Calculations on TlGaSeTe [R3m] with r²SCAN+D3(BJ) yield a density of 6.596 g/cm³, a mean distance to the nearest neighbour of 2.659 Å, a lattice constant a of 4.095 Å and a mean distance from the Tl site to its 4 nearest neighbours of 2.700 Å.
Calculations on Ca2MgMoO6 [I4/m] with DFT (PBE) yield a density of 4.158 g/cm³, a mean distance to the nearest neighbour of 2.038 Å, a lattice constant a of 5.476 Å, a lattice constant c of 7.896 Å and a mean distance from the Ca site to its 12 nearest neighbours of 2.772 Å.
With DFT (PBE), we obtain for Mg6As2BiSb [Ama2] a density of 3.777 g/cm³, a mean distance to the nearest neighbour of 2.733 Å, a lattice constant a of 9.148 Å, a lattice constant b of 9.077 Å and a lattice constant c of 13.27 Å.
Calculations on RbBiO3 [Pm-3m] (-0.8% uniaxial strain along [110]) with DFT (PBEsol) yield a density of 7.365 g/cm³, a mean distance to the nearest neighbour of 2.301 Å, a shortest distance from Bi to its first shell of neighbours of 2.127 Å, a longest distance from Bi to its first shell of neighbours of 2.133 Å and a mean transverse strain of 0.195 %.
With r2SCAN meta-GGA, we obtain for SnGe [P63mc] a density of 5.528 g/cm³, a mean distance to the nearest neighbour of 2.649 Å, a lattice constant a of 4.318 Å, a lattice constant c of 7.117 Å and a shortest distance from Sn to another atom of 2.649 Å.
Calculations on Al2Ga2SbBi3 [Pm] with DFT (PBEsol) yield a density of 7.383 g/cm³, a mean distance to the nearest neighbour of 2.836 Å, a lattice constant a of 5.537 Å, a lattice constant b of 4.366 Å, a lattice constant c of 8.766 Å and a β of the conventional cell of 90.66 °.
With PBE+D3(BJ), we obtain for GaB3N2Sb2 [Cm] a density of 5.220 g/cm³, a mean distance to the nearest neighbour of 1.752 Å, a lattice constant a of 16.57 Å, a lattice constant b of 2.696 Å, a lattice constant c of 5.637 Å and a β of the conventional cell of 109.3 °.
With DFT (PBEsol), we obtain for MnPtGa [F-43m] (remark: not the ground state) a density of 10.35 g/cm³, a mean distance to the nearest neighbour of 2.554 Å, a lattice constant a of 5.897 Å and a mean distance from the Ga site to its 4 nearest neighbours of 2.554 Å. As measured, MnPtGa (F-43m) has a = 6.15 Å (C1_b half-Heusler, 298 K).
Calculations on HfVTi2O8 [Cmm2] with DFT (PBEsol) yield a density of 5.868 g/cm³, a mean distance to the nearest neighbour of 1.941 Å, a lattice constant a of 6.510 Å, a lattice constant b of 6.576 Å, a lattice constant c of 5.991 Å and a mean distance from the V site to its 6 nearest neighbours of 1.931 Å.
Calculations on Zr3Si3N8 [R-3m] with DFT (PBEsol) yield a density of 5.144 g/cm³, a mean distance to the nearest neighbour of 1.971 Å, a lattice constant a of 5.879 Å, a lattice constant c of 15.20 Å and a mean distance from the Zr site to its first shell of neighbours of 2.100 Å.
With DFT (PBE), we obtain for Y2Al3BN6 [P3m1] a density of 3.974 g/cm³, a mean distance to the nearest neighbour of 1.869 Å, a lattice constant a of 3.279 Å, a lattice constant c of 15.87 Å and a mean distance from the Y site to its 4 nearest neighbours of 2.174 Å.
With r2SCAN meta-GGA, we obtain for Cd4HgSe5 [P63mc] a density of 5.965 g/cm³, a mean distance to the nearest neighbour of 2.661 Å, a lattice constant a of 4.352 Å and a lattice constant c of 35.48 Å.
With DFT (PBE), we obtain for Mg2TiSiO6 [Cm] a density of 3.628 g/cm³, a mean distance to the nearest neighbour of 1.846 Å, a lattice constant a of 11.16 Å, a lattice constant b of 2.899 Å, a lattice constant c of 6.471 Å and a β of the conventional cell of 105.4 °.
With rVV10, we obtain for ZnSiP2 [P3m1] a density of 3.259 g/cm³, a mean distance to the nearest neighbour of 2.277 Å, a lattice constant a of 3.806 Å, a lattice constant c of 6.314 Å and a mean distance from the Zn site to its 3 nearest neighbours of 2.308 Å. In experiments on ZnSiP2 (I-42d), the density is 3.39 g/cm³ (X-ray).
With DFT (PBEsol), we obtain for LiInTe2 [R-3m] a density of 5.961 g/cm³, a mean distance to the nearest neighbour of 2.971 Å, a lattice constant a of 4.179 Å, a lattice constant c of 20.83 Å and a mean distance from the Li site to its 6 nearest neighbours of 2.974 Å. In the lab, LiInTe2 (tetragonal, I-42d) shows a density of 4.87 g/cm³.
With DFT (PBE), we obtain for NbTiC2 [P4/mmm] a density of 6.369 g/cm³, a mean distance to the nearest neighbour of 2.204 Å, a lattice constant a of 3.122 Å, a lattice constant c of 4.407 Å and a mean distance from the Nb site to its 6 nearest neighbours of 2.206 Å.
Calculations on CsNaPb2Cl6 [P4/mmm] with DFT (PBEsol) yield a density of 3.717 g/cm³, a mean distance to the nearest neighbour of 3.012 Å, a lattice constant a of 5.586 Å, a lattice constant c of 11.21 Å and a mean distance from the Cl site to its 2 nearest neighbours of 2.798 Å.
With DFT-LDA, we obtain for ZrClF [P63/mmc] a density of 3.752 g/cm³, a mean distance to the nearest neighbour of 2.199 Å, a lattice constant a of 4.234 Å, a lattice constant c of 8.303 Å and a mean distance from the Zr site to its 2 nearest neighbours of 2.076 Å.
With DFT (PBE), we obtain for Ba2SnPbO6 [P4/mmm] a density of 7.396 g/cm³, a mean distance to the nearest neighbour of 2.285 Å, a lattice constant a of 4.274 Å, a lattice constant c of 8.562 Å and a mean distance from the Sn site to its 6 nearest neighbours of 2.112 Å.
Calculations on SbBN2 [P3m1] with DFT (PBEsol) yield a density of 6.286 g/cm³, a mean distance to the nearest neighbour of 1.735 Å, a lattice constant a of 2.886 Å, a lattice constant c of 5.880 Å and a mean distance from the Sb site to its 4 nearest neighbours of 2.255 Å.
With DFT (PBE), we obtain for SrLaFeO4 [Cmcm] a density of 6.061 g/cm³, a mean distance to the nearest neighbour of 2.138 Å, a lattice constant a of 5.367 Å, a lattice constant b of 13.15 Å, a lattice constant c of 5.379 Å and a mean distance from the Fe site to its 6 nearest neighbours of 2.026 Å.
Calculations on Hg3SeTe2 [P-3m1] with DFT (PBEsol) yield a density of 10.10 g/cm³, a mean distance to the nearest neighbour of 2.925 Å, a lattice constant a of 4.169 Å, a lattice constant c of 10.23 Å and a mean distance from the Hg site to its 6 nearest neighbours of 2.951 Å.
Calculations on TiSiO4 [P21/c] with r2SCAN meta-GGA yield a density of 4.276 g/cm³, a mean distance to the nearest neighbour of 1.798 Å, a lattice constant a of 5.213 Å, a lattice constant b of 4.390 Å, a lattice constant c of 5.164 Å and a β of the conventional cell of 113.1 °.
Calculations on Li3SbS4 [I-42m] with DFT (PBEsol) yield a density of 2.630 g/cm³, a mean distance to the nearest neighbour of 2.381 Å, a lattice constant a of 5.629 Å, a lattice constant c of 10.79 Å and a mean distance from the Li site to its 4 nearest neighbours of 2.421 Å.
Calculations on trigonal Se [P3221] with PBE+D3(BJ) yield a density of 5.375 g/cm³, a mean distance to the nearest neighbour of 2.442 Å, a lattice constant a of 4.059 Å, a lattice constant c of 5.130 Å and a shortest distance from Se to another atom of 2.442 Å. Experiment gives it a density of 4.82 g/cm³ (grey, 293 K) and a = 4.366, c = 4.954 Å (gray hexagonal).
With DFT (PBE), we obtain for HfSi3O8 [Pmm2] a density of 5.822 g/cm³, a mean distance to the nearest neighbour of 1.817 Å, a lattice constant a of 6.244 Å, a lattice constant b of 6.251 Å, a lattice constant c of 5.712 Å and a mean distance from the Hf site to its 6 nearest neighbours of 2.023 Å.
Calculations on MgHg2PbS4 [P3m1] with DFT (PBEsol) yield a density of 5.918 g/cm³, a mean distance to the nearest neighbour of 2.543 Å, a lattice constant a of 4.155 Å, a lattice constant c of 28.57 Å and a mean distance from the Pb site to its 4 nearest neighbours of 2.822 Å.
Calculations on Sn4C3Ge [R3m] with rev-vdW-DF2 yield a density of 6.372 g/cm³, a mean distance to the nearest neighbour of 2.257 Å, a lattice constant a of 3.712 Å, a lattice constant c of 38.24 Å and a mean distance from the Sn site to its first shell of neighbours of 2.240 Å.
With DFT (PBEsol), we obtain for GaAlSb2 [P3m1] a density of 4.878 g/cm³, a mean distance to the nearest neighbour of 2.656 Å, a lattice constant a of 4.331 Å, a lattice constant c of 7.131 Å and a mean distance from the Sb site to its 4 nearest neighbours of 2.659 Å.
With PBE+D3(BJ), we obtain for Cl [Cmce] a density of 2.034 g/cm³, a mean distance to the nearest neighbour of 2.271 Å, a lattice constant a of 4.371 Å, a lattice constant b of 13.71 Å, a lattice constant c of 3.865 Å and a mean distance from the Cl site to its 3 nearest neighbours of 2.763 Å. When Cl (Cmce) is measured, the density is 2.09 g/cm³ (solid, solidified gas) and a = 6.29, b = 4.5, c = 8.21 Å (diffraction, on the paper's own axes).
Calculations on AlB3As4 [Imm2] with r²SCAN+D3(BJ) yield a density of 4.743 g/cm³, a mean distance to the nearest neighbour of 2.081 Å, a lattice constant a of 3.509 Å, a lattice constant b of 24.66 Å, a lattice constant c of 5.812 Å and a mean distance from the As site to its first shell of neighbours of 2.063 Å.
Calculations on AuB3Sb3 [Pm] with DFT (PBE) yield a density of 6.269 g/cm³, a mean distance to the nearest neighbour of 2.004 Å, a lattice constant a of 6.501 Å, a lattice constant b of 4.081 Å, a lattice constant c of 6.716 Å and a β of the conventional cell of 117.9 °.